r2SCAN+D3(BJ) predicts that C2H7N3O2 (P-1, no. 2) has a CBM effective mass of 3.23 m0.
HSE06 predicts that Ni6SiGe (P4/mmm, no. 123) has a calculated energy gap of 0.00 eV.
Stillinger-Weber (force field) gives Cd3ZnS2Te2 (P3m1, no. 156) a cell volume per atom of 27.8 Å3/atom.
Measurements on Co2B (I4/mcm) find a volume of 8.85 Å³/atom (diffraction). PBEsol gives Co2B (I4/mcm, no. 140) a cell volume per atom of 8.4 Å3/atom.